First-principles data

Pt2SnS2Se4 (space group C2)
functional: r²SCAN+D3(BJ)
mean interlayer spacing ⟨d⟩: 5.876 Å

rhombohedral Sb, substitutional silicon, 1 out of 32
functional: rev-vdW-DF2
electronic density of states near the Fermi level (within about 0.4 eV): 0.205 states/eV per atom

GeSiN2O (space group P21), neutral O vacancy, 30-atom cell, from the pure elements
functional: PBE
remark: doubtful: it includes the strain energy of another functional's geometry
energy of formation: 3.84 eV

L11 CuNi, gold dopant on a copper site, doped with 25% gold
functional: TPSS
remark: doubtful
spin polarization P close to the Fermi level: -32.24 %
net spin magnetisation per cell: 1.239 μB

YB6 (space group Pm-3m)
functional: PBE
electronic density of states near the Fermi level (within about 0.4 eV): 0.119 states/eV per atom

CdLi4Na2Cl8 (space group I4/mmm), neutral cadmium-on-sodium antisite, 30-site supercell
functional: PBE+D3
remark: doubtful
net spin magnetisation per cell: 0.108 μB
maximum site-projected spin moment: 0.085 μB

AlPt2Mg(001) surface (space group P21), slab thickness = 10.0 Å
functional: PBEsol
computed E_gap: 0.00 eV

VNbTaN3 (space group P-6), sulfur dopant on a nitrogen site, doped with 5.56% sulfur
functional: PBEsol
electronic density of states near the Fermi level (within about 0.4 eV): 0.280 states/eV per atom

W2Mo2SeTe7 (space group P3m1), neutral W vacancy (next to 3 Se and 3 Te), 36-atom cell, from the pure elements
functional: vdW-DF-C09
remark: doubtful: it includes the strain energy of another functional's geometry
energy of formation: 3.08 eV

GaAlIn2N4 (space group Pm)
functional: PBE
density ρ: 5.869 g/cc
average nearest-neighbor distance: 1.995 Å
lattice parameter a: 5.859 Å
cell length b: 3.363 Å
unit-cell edge length c: 10.98 Å
lattice parameter β (conventional cell): 90.16 deg

PdSi (space group P4/nmm)
functional: r²SCAN
remark: doubtful: it includes the strain energy of another functional's geometry
E_f: -0.43 eV/atom
lab value: PdSi (Pnma): formation enthalpy -0.3 eV/atom

CrB-type NiZr(001) surface, slab thickness = 10.2 Å
functional: PW91
WF: 3.36 eV

LuYN2 (space group P4/mmm)
functional: PET-MAD-S 1.6 (machine-learned potential)
elastic Debye temperature θD: 537.5 K

δ-TiH2, fluorine dopant on a hydrogen site, 1 out of 16
functional: vdW-DF2
electronic density of states near the Fermi level (within about 0.4 eV): 0.585 states/eV per atom

YSi2 (space group P6/mmm)
functional: r²SCAN+rVV10
electronic density of states near the Fermi level (within about 0.4 eV): 0.507 states/eV per atom

wurtzite GaP(10-10) surface (space group P63mc), slab thickness = 16.6 Å
functional: PBEsol+SOC
computed E_gap: 1.31 eV
lab value: GaP (P63mc): band gap 2.19 eV (nanostructure, film, 10 K, photoluminescence excitation)